With r2SCAN+SOC, we obtain for Pb incorporated on the Ga sublattice (11-fold site) in hexagonal Mg7Ga4 (P-6m2, no. 187) (1 in 12) a substitution energy of 0.40 eV. Calculations on the monoclinic Nb2Rh5Pt5 (100) surface (C2/m, no. 12) (10.4 Å film) with hybrid DFT (HSE06) yield a work function of 4.52 eV. Calculations on Hf6NbC7 (R-3m) with TM yield a density of states within about 0.4 eV of the Fermi level of 0.196 states/eV per atom. With DFT (r2SCAN), we obtain for the monoclinic KTlS (100) surface (P21/m, no. 11) (22.2 Å film) an ionization potential of 3.45 eV. With DFT (r2SCAN), we obtain for the tetragonal Ti4VGa5 (110) surface (P4/mmm, no. 123) (3.9 Å film) (remark: doubtful: the cells may be in different spin or electronic states, so their differences needn't come from the stated change) a surface energy of 1.45 J/m². With rMS-RPBEl, we obtain for In substituting for Si in Li4Ca2MgSi2N6 (C2/m) (1 in 4) a net spin moment of the cell of 1 μB and a largest spin moment on one atom of 0.187 μB. With r2SCAN+rVV10, we obtain for Zn substituting for Ru in RuAl2 (Fddd) (1 in 8) a substitution energy of 3.79 eV. With DFT (r2SCAN), we obtain for tetragonal Co4NiAl5 (P4/mmm, no. 123) a volume of 11.4 Å³ per atom. With DFT-PBEsol, we obtain for C incorporated on the Ga sublattice in hexagonal YGaO3 (P63cm, no. 185) (1 in 6) (remark: doubtful) a net spin moment of the cell of 0.159 μB and a largest spin moment on one atom of 0.009 μB. Calculations on Mg incorporated on the Au sublattice in monoclinic LaAuO3 (P21/m, no. 11) (1 in 6) with hybrid DFT (HSE06) (remark: doubtful: it includes the strain energy of another functional's geometry) yield a substitution energy of -2.70 eV. With r2SCAN+rVV10, we obtain for Au incorporated on the Pd sublattice in B2 PdAl (1 in 16) a substitution energy of 1.11 eV. With PET-OMat-S (machine-learned potential), we obtain for the rhombohedral Ag6Al (0001) surface (R-3, no. 148) (9.3 Å film) a surface energy of 0.79 J/m². With PET-OMAD-S (machine-learned potential), we obtain for the tetragonal LaGaAl3 (100) surface (I4mm, no. 107) (4.3 Å film) a surface energy of 0.89 J/m². Calculations on cubic NaCdP (F-43m, no. 216) with PET-MAD-S 1.6 (machine-learned potential) yield a volume of 21.5 Å³ per atom. With DFT (r2SCAN), we obtain for SrCaAuAg (F-43m) a volume of 26.3 Å³ per atom. With DFT-PBEsol, we obtain for monoclinic Cd3Zn2S3Te2 (Cm, no. 8) a shear modulus (Hill average) of 20.18 GPa, a Young's modulus (Hill average) of 54.06 GPa, a Poisson's ratio (Hill average) of 0.340, a longitudinal speed of sound in a polycrystal of 3.961 km/s and a transverse speed of sound in a polycrystal of 1.952 km/s. When SnSe (Pnma) is measured, the band gap is 0.88 eV (polycrystal, 95% dense, UV-Vis-NIR reflectance). With rev-vdW-DF2, we obtain for alpha-SnSe (Pnma) a calculated band gap of 0.49 eV. With mBEEF, we obtain for orthorhombic VGe2 (Fmmm, no. 69) a density of states within about 0.4 eV of the Fermi level of 0.471 states/eV per atom. With PBEsol+DMFT, we obtain for β-RbCrCl3 (remark: not the ground state) a largest lasting moment of a d shell in the paramagnet of 3.944 μB and a largest instantaneous moment of a d shell of 3.997 μB. Calculations on the trigonal MgCd2Se3 (10-10) surface (P-3m1, no. 164) (10.3 Å film) with DFT (LDA) yield a calculated band gap of 0.29 eV. Calculations on a neutral Au-on-Ga antisite in Mg3Pd2AuGa3 (P-62m) (27-atom cell, from the pure elements) with SevenNet-0 (machine-learned potential) yield a defect formation energy of -0.11 eV. With r2SCAN+D3(BJ), we obtain for a neutral C-site vacancy (site 1 of 6) in trigonal VSiC2 (P3m1, no. 156) (48-atom cell, from the pure elements) (remark: doubtful: it includes the strain energy of another functional's geometry) a defect formation energy of 1.50 eV. With vdW-DF, we obtain for Bi incorporated on the Te sublattice (site 5 of 5) in monoclinic MgHg4Te5 (Cm, no. 8) (1 in 15) (remark: doubtful: it includes the strain energy of another functional's geometry) a substitution energy of 1.44 eV. Calculations on a neutral Se-on-Te antisite (site 5 of 6) in MgZn7Se2Te6 (P1) (32-atom cell) with DFT (r2SCAN) yield a calculated widest gap near the Fermi level of 1.640 eV and a calculated gap between filled and empty levels of 1.640 eV.